Computed values

Compound & Symmetry & System & experiment & Functional & Remark & Result \\
\hline
GdTh & Pm-3m & - & - & PBEsol+U & not the ground state & magnetic moment per atom 3.7 μB per atom \\
VGaRb4F12 & P-3m1 & uniaxially strained by +3% along [0001] & - & hybrid DFT (HSE06) & - & theoretical energy gap 2.9 eV \\
V2MgO6 & C2/m & - & volume = 11.28 Å³/atom (diffraction) & PET-MAD-S 1.6 (machine-learned potential) & - & average volume per atom 13 Å³ per atom \\
Sn2Zn3Ag3 & Pmm2 & - & - & r2SCAN+SOC & - & DOS near EF (about ±0.2 eV) 0.273 states/eV per atom \\
In6N5P & P3m1 & +1.6% biaxial strain parallel to (0001), zero out-of-plane strain & - & DFT (r2SCAN) & - & average nearest-neighbor distance 2.213 Å; shortest P nearest-neighbour distance 2.455 Å; maximum first-shell P–neighbour separation r_max 2.603 Å \\
NbHf5N6 & P-3m1 & +1% biaxial strain parallel to (0001), zero out-of-plane strain & - & DFT (r2SCAN) & - & DOS near EF (about ±0.4 eV) 0.311 states/eV per atom; energy difference ΔE with respect to the unstrained lattice 4.401 meV atom⁻¹; average in-plane stress (σxx + σyy)/2 (tensile > 0) 6.440 GPa \\
WMo3S8 & Pm & - & - & rev-vdW-DF2 & - & average volume per atom 18 Å³ per atom \\
ZrHfCN & P-6m2 & -1% isotropic strain within the (0001) plane & - & AM05 & - & electronic density of states at the Fermi level N(EF) 0.242 states/eV per atom; energy difference ΔE with respect to the unstrained lattice 4.550 meV atom⁻¹; average in-plane stress (σxx + σyy)/2 (tensile > 0) -6.087 GPa \\
double perovskite RuLa2LiO6 & - & -1.5% isotropic strain within the (010) plane & RuLa2LiO6 (P21/c): a = 5.553, b = 5.601 Å (295 K, powder X-ray diffraction, on the paper's own axes) & DFT-PBE & - & lattice parameter a 5.480 Å; length of lattice vector b 5.900 Å; unit cell dimension c 9.481 Å; volumetric mass density 6.386 g/cm^3; average nearest-neighbor distance 2.065 Å; shortest Ru nearest-neighbour distance 1.961 Å \\
Zr2Hf3C2N3 & R3m & +1.6% isotropic strain within the (0001) plane & - & PW91 & - & DOS near EF (about ±0.2 eV) 0.244 states/eV per atom; energy difference ΔE with respect to the unstrained lattice 9.871 meV atom⁻¹; average in-plane stress (σxx + σyy)/2 (tensile > 0) 7.804 GPa \\
Nb4TiHf2N7 & Imm2 & +1.12% shear deformation between [100] and [001] & - & DFT-PBEsol & - & DOS near EF (about ±0.4 eV) 0.418 states/eV per atom; energy difference ΔE with respect to the unstrained lattice 1.050 meV atom⁻¹; shear component of the stress tensor 2.835 GPa \\
CuS & P4_2/mmc & +2% isotropic strain within the (001) plane & - & revPBE & - & DOS near EF (about ±0.2 eV) 0.426 states/eV per atom; average vF 5.814 10⁵ m/s; energy difference ΔE with respect to the unstrained lattice 3.977 meV atom⁻¹; average in-plane stress (σxx + σyy)/2 (tensile > 0) 1.655 GPa \\
SbTaBr8 & P2/m & - & - & DFT (r2SCAN) & doubtful & directional harmonic mean hole mass ⟨1/mh*⟩⁻¹ 0.862 m_e \\
Zn3Ag & P-6m2 & +3.6% isotropic strain within the (0001) plane & - & PBE+D4 & doubtful & DOS near EF (about ±0.2 eV) 0.249 states/eV per atom; average vF 10.67 10⁵ m/s; energy difference ΔE with respect to the unstrained lattice 17.44 meV atom⁻¹ \\
Al5Cu5Fe2Y & Cm & - & - & DFT-PBE & - & average volume per atom 14 Å³ per atom \\
Ba2WO5 & Pnma & - & - & DFT-PBEsol & - & E_f -2.9 eV per atom \\